Computed values

formula & symmetry & method & remark & result & experimental value \\
\hline
Sr$_{2}$ZnP$_{2}$ & #36 & DFT-HSE06 & - & theoretical minimum vertical gap between the valence and conduction bands 1.58 eV; theoretical E$_{gap}$ with SO coupling 1.54 eV & - \\
IrPS & #29 & DFT-HSE06 & - & theoretical minimum vertical gap between the valence and conduction bands 3.34 eV & - \\
TeSe$_{2}$ & #164 & DFT-HSE06 & - & theoretical minimum vertical gap between the valence and conduction bands 0.37 eV & - \\
Sr3GeO & Pnma & DFT-HSE06 & - & theoretical minimum vertical gap between the valence and conduction bands 0.73 eV & - \\
MgAl2As2Te & Cmc21 & DFT-HSE06 & - & theoretical minimum vertical gap between the valence and conduction bands 2.70 eV & - \\
InGaO$_{2}$(OH)$_{2}$ & #11 & HSE06+D3 & - & theoretical minimum vertical gap between the valence and conduction bands 4.48 eV; theoretical E$_{gap}$ with SO coupling 4.46 eV; ρ$_{calc}$ 5.70 g/cm^3; ΔE vs. competing phases 22 meV/atom & - \\
BaCaH$_{4}$ & #11 & DFT-r2SCAN & - & theoretical minimum vertical gap between the valence and conduction bands 3.42 eV & - \\
CuScW2O8 & C2/c & DFT-HSE06 & - & theoretical minimum vertical gap between the valence and conduction bands 2.04 eV & - \\
BiO$_{2}$ & #216 & DFT-HSE06 & - & theoretical minimum vertical gap between the valence and conduction bands 0.49 eV & BiO2 (monoclinic, C2/c): optical gap = 2.0 eV (powder, UV-Vis diffuse reflectance) \\
Cd$_{4}$BeS$_{5}$ & #82 & DFT-HSE06 & - & theoretical minimum vertical gap between the valence and conduction bands 2.59 eV; theoretical E$_{gap}$ with SO coupling 2.57 eV; ρ$_{calc}$ 4.53 g/cm^3; ΔE vs. competing phases 31 meV/atom & - \\
TlAc3O6 & R-3 & DFT-HSE06 & - & theoretical minimum vertical gap between the valence and conduction bands 3.18 eV; theoretical E$_{gap}$ with SO coupling 3.00 eV & - \\
SrWO4 & P21/c & DFT-HSE06 & - & theoretical minimum vertical gap between the valence and conduction bands 6.40 eV & - \\
PbO & #130 & HSE06+D3 & - & theoretical minimum vertical gap between the valence and conduction bands 2.59 eV; theoretical E$_{gap}$ with SO coupling 2.24 eV; ρ$_{calc}$ 8.94 g/cm^3; ΔE vs. competing phases 31 meV/atom & PbO (P4/nmm): smallest direct gap = 2.84 eV (300 K, optical absorption); PbO (phase not stated): density = 9.53 g/cm³ (specific gravity; yellow lead oxide, sold as litharge); PbO (tetragonal, P4/nmm): band gap = 1.9 eV (indirect) \\
SrCaTi$_{2}$O$_{6}$ & #146 & DFT-HSE06 & - & theoretical minimum vertical gap between the valence and conduction bands 4.23 eV; ρ$_{calc}$ 4.57 g/cm^3; ΔE vs. competing phases 14 meV/atom & - \\
LuZrF$_{7}$ & #4 & DFT-HSE06 & - & theoretical minimum vertical gap between the valence and conduction bands 8.39 eV & - \\
RbSm$_{2}$CuS$_{4}$ & #63 & DFT-HSE06 & 4f levels left out & theoretical minimum vertical gap between the valence and conduction bands 1.97 eV; theoretical E$_{gap}$ with SO coupling 1.85 eV & - \\